YTl2 in P6/mmm, #191 | DFT (r2SCAN) | volume 27.0 Å³ per atom
BaAg2CuTe3 in P21/m, #11 | DFT (r2SCAN) | volume 27.6 Å³ per atom
ThRhH6 in R-3m, #166 | DFT (PBEsol) | volume 8.2 Å³ per atom
RaTaN2 in P4/nmm | r2SCAN+rVV10 | volume 17.7 Å³ per atom
SrClF (strontium fluorochloride) in P-62m, #189 | DFT (r2SCAN) | volume 19.5 Å³ per atom [experimental value: SrClF (P4/nmm): volume 19.74 Å³/atom (diffraction)]
Zr2MoCd in P4/mmm, #123 | r2SCAN+rVV10 | volume 20.0 Å³ per atom
Ni3HgGaS2 in R-3m, #166 | DFT (r2SCAN) | volume 15.4 Å³ per atom
KCrO2 (potassium chromite) in R-3m, #166 | r2SCAN+U | volume 12.0 Å³ per atom [experimental value: volume 11.97 Å³/atom (diffraction)]
ScTc3C in Pm-3m, #221 | r2SCAN+rVV10 | volume 13.9 Å³ per atom
GaGe3As in R-3m, #166 | r2SCAN+D4 | volume 22.7 Å³ per atom
antiperovskite La3AlC | DFT (r2SCAN) | volume 28.4 Å³ per atom
PdRhO2 in P63/mmc | DFT (r2SCAN) | volume 12.0 Å³ per atom
Sr5Ag6Te2 in P-3m1 | r2SCAN+rVV10 | volume 29.8 Å³ per atom
WC-type tantalum carbide in P-6m2, #187 | DFT (r2SCAN) | volume 11.6 Å³ per atom [experimental value: TaC (Fm-3m): volume 11.04 Å³/atom (diffraction)]
CaAlGe in P-6m2, #187 | DFT (r2SCAN) | volume 22.9 Å³ per atom
K3SbSe3S in R3c, #161 | r2SCAN+rVV10 | volume 30.7 Å³ per atom
LuMgNiIn4 in P4/mmm, #123 | DFT (r2SCAN) | volume 21.3 Å³ per atom
ordered Na0.625Li0.375NbO3 in Pm, #6 | DFT (r2SCAN) | volume 11.5 Å³ per atom
Rb2ZnTiO4 in Pc, #7 | DFT (r2SCAN) | volume 17.5 Å³ per atom
Na2Be3Al2F14 in P1 | r2SCAN+rVV10 | volume 12.6 Å³ per atom
Li2Ni6Sn7 in P3m1, #156 | DFT (r2SCAN) | volume 16.8 Å³ per atom
Td-tungsten ditelluride | r2SCAN+rVV10 | volume 26.3 Å³ per atom
SrPd2H2 in I-4m2 | DFT (PBEsol) | volume 13.4 Å³ per atom
CaPtP in I41md, #109 | DFT (PBEsol) | volume 19.1 Å³ per atom
ZrTe2Se in P21/m | vdW-DF3-opt2 | volume 27.3 Å³ per atom
PdGeS3 in Pmma, #51 | HSE06+D3 | volume 20.4 Å³ per atom
B2 PdAl in Pm-3m | r2SCAN+rVV10 | volume 14.1 Å³ per atom
Sc5Si3 in P63/mcm, #193 | DFT (PBE) | volume 19.7 Å³ per atom
AgTaS2 in P63/mmc | r2SCAN+rVV10 | volume 18.6 Å³ per atom
K3Cu3Ta2S8 in C2/c, #15 | r2SCAN+rVV10 | volume 24.4 Å³ per atom
BiSb2Te in P-3m1, #164 | DFT (r2SCAN) | volume 32.9 Å³ per atom
Cs2Cu3Se3 in Cm, #8 | r2SCAN+rVV10 | volume 28.7 Å³ per atom